Simulation summary

Cs2TeAt6 (space group I4/m), on the lattice of Rb2TeAt6 by hybrid DFT (HSE06) -> average nearest-neighbor distance 3.262 angstrom, average Cs-site bond length (8 nearest neighbors) 4.115 angstrom
Ag3InGa2Se6 (space group I-4) by DFT (r2SCAN) -> theoretical band gap 0.69 eV
Heusler NbCo2Al by DFT-PBEsol -> electronic density of states near the Fermi level (within about 0.2 eV) 0.394 states/eV per atom, mean Fermi speed 2.869 10⁵ m/s, electron spin polarization in an energy window around EF 39.19 %, largest single-site spin moment (m_max) 1.028 Bohr magnetons; vs experiment: ordered moment 0.67 μB (for Co)
Sc2NbSbO8 (space group No. 65), on the lattice of Sc2BiSbO8 by DFT (r2SCAN) -> aggregate shear-wave velocity VS 4.400 km s⁻¹, Debye temperature (elastic) 628.6 K